[PET-OMAD-S (machine-learned potential)] VTaNb3N5 (#8), +1% isotropic strain within the (001) plane: E_strained − E_unstrained = 3.713 meV atom⁻¹, direction-averaged in-plane stress σip (positive for tension) = 5.829 GPa
[PET-OMat-S (machine-learned potential)] CrCu2K2Te4 (#12): E_f = -0.48 eV atom⁻¹
[DFT (r2SCAN)] TcCsF6 (#166) (remark: doubtful: two programs disagree under PBEsol): cell volume per atom = 17.9 Å³ per atom
[rev-vdW-DF2] PF3 (#173): conduction-band effective mass = 2.14 m0
[r2SCAN+rVV10] F (#69), 2 GPa: calculated Eg (direct) = 3.250 eV
[HSE06+D3(BJ)] C10H8Cl2F2N2Pt (#2): cell volume per atom = 11.8 Å³ per atom; vs expt.: volume 11.95 Å³/atom (150 K, diffraction)
[PET-OMAD-S (machine-learned potential)] Al2MgB6 (#191): Hill shear modulus = 118.9 GPa, VRH Young's modulus = 286.5 GPa, elastic stiffness constant C11 = 531.8 GPa, elastic stiffness constant C12 = 53.41 GPa, elastic stiffness constant C13 = -7.78 GPa, elastic stiffness constant C33 = 357.0 GPa
[PET-OMAD-S (machine-learned potential)] Ga2Mg5Ca (#71): cell volume per atom = 22.7 Å³ per atom
[PET-OMat-S (machine-learned potential)] Ni6CuW (#123): elastic stiffness constant C44 = 125.8 GPa, Voigt-Reuss-Hill Poisson ratio ν_VRH = 0.312, longitudinal sound velocity vl (polycrystalline) = 5.492 km/s, polycrystalline shear wave velocity = 2.870 km/s, Debye characteristic temperature from elastic data = 424.2 K
[DFT-LDA] P4SO6 (#14), 1 GPa: conduction-band effective mass = 1.34 m0
[HSE06+D3(BJ)] InLaSe3 (#160): calculated Eg (direct) = 1.303 eV
[MACE-MPA-0 (machine-learned potential)] CdLuCsS3 (#63): E_f = -1.41 eV atom⁻¹
[LAK] CrCl3 (#221), with the lattice vectors of MoCl3: highest spin moment of any atom = 2.893 μ_B; vs expt.: CrCl3 (R-3): ordered moment 2.86 μB (for Cr, at 5.5 K, by neutron diffraction, on a single crystal)
[DFT (PBEsol)] Co2Pt5Zr (#139), (100)-layered antiferromagnetic order: crystal density = 16.98 g/cc, average nearest-neighbor distance ⟨dNN⟩ = 2.637 Å
[DFT (PBEsol)] GaInCr8 (#83), [110], [001] shear strain component = +1.5%: electronic density of states near the Fermi level (within about 0.2 eV) = 0.257 states/eV per atom, highest spin moment of any atom = 1.148 μ_B, E_strained − E_unstrained = 1.108 meV atom⁻¹, shearing stress = 1.866 GPa
[MACE-MPA-0 (machine-learned potential)] HfTa2Fe3 (P4/mmm): Hill shear modulus = 74.84 GPa, VRH Young's modulus = 196.6 GPa, elastic stiffness constant C11 = 284.9 GPa, elastic stiffness constant C12 = 124.5 GPa, elastic stiffness constant C13 = 125.0 GPa, elastic stiffness constant C33 = 264.5 GPa
[MACE-MPA-0 (machine-learned potential)] NiRuAuSi3 (#6): Hill shear modulus = 41.54 GPa, VRH Young's modulus = 113.6 GPa, Voigt-Reuss-Hill Poisson ratio ν_VRH = 0.368, longitudinal sound velocity vl (polycrystalline) = 4.736 km/s, polycrystalline shear wave velocity = 2.167 km/s, Debye characteristic temperature from elastic data = 303.1 K
[OFR2] Au3Lu2Y (#123), with the lattice vectors of YSc2Au3: reflectivity R(λ = 589 nm) = 61.11 %, optical constant n at 589 nm = 1.079, optical extinction coefficient at a wavelength of 589 nm = 2.603, optical constant n at 193 nm = 1.895, optical extinction coefficient at a wavelength of 193 nm = 2.127
[hybrid DFT (HSE06)] InSiO3 (#162): conduction-band effective mass = 0.35 m0
[DFT (PBEsol)] Cd5MgSeTe5 (#156): cell volume per atom = 33.0 Å³ per atom
[PET-OMat-S (machine-learned potential)] Al5IrFe4 (#123) (remark: without LO-TO splitting): highest-frequency Γ mode without LO–TO splitting = 389 cm-1
[hybrid DFT (HSE06)] Mn5Fe (Cm), -1.6% biaxial strain in the (100) plane: calculated VBM–CBM gap = 0.00 eV
[MS-PBEl] Zr3As4 (#220), ε_[001] = -0.8%, uniaxial: electronic density of states near the Fermi level (within about 0.4 eV) = 0.246 states/eV per atom
[optB86b-vdW] Co3Si (Pm-3m), spins alternating (111) planes: calculated VBM–CBM gap = 0.00 eV; vs expt.: Co3Si (phase not stated): band gap 0 eV (metallic, no gap)
[PBEsol+DMFT] HfWNb2O8 (#65), with the lattice vectors of Nb2WTiO8: largest lasting magnetic moment of any d shell in the paramagnetic regime = 0.219 μ_B, largest instantaneous d-shell magnetic moment = 1.448 μ_B, quasi-particle mass in units of the bare band mass = 1.113
[DFT (r2SCAN)] Pd3Au (#65), 6 GPa: cell volume per atom = 15.1 Å³ per atom
[DFT (PBEsol)] Al4CdSb4Te (#160): conduction-band effective mass = 0.15 m0
[hybrid DFT (HSE06)] CoErC (#131), ε_[100] = -1.6%, uniaxial: net magnetization = 1.54 μB/atom
[HSE06+BSE] SnRaLiNaS4 (#82): ground-state direct-exciton binding energy = 0.567 eV, reflectivity R(λ = 589 nm) = 16.40 %, optical constant n at 589 nm = 2.361
[DFT (PBEsol)] ZnV2CrN (#123), with the lattice vectors of CrFe2ZnN: elastic stiffness constant C33 = 468.9 GPa, elastic stiffness constant C44 = 86.91 GPa, highest spin moment of any atom = 0.000 μ_B, Voigt-Reuss-Hill Poisson ratio ν_VRH = 0.385, longitudinal sound velocity vl (polycrystalline) = 7.788 km/s, polycrystalline shear wave velocity = 3.368 km/s
[DD-RSH-CAM] TiMgO3 (#63), with the lattice vectors of MgSiO3: calculated VBM–CBM gap = 4.08 eV; vs expt.: unstrained TiMgO3 (geikielite, R-3): band gap 3.7 eV
[SOGGA] Zn4Hg3CdTe8 (#156): E_f = -0.24 eV atom⁻¹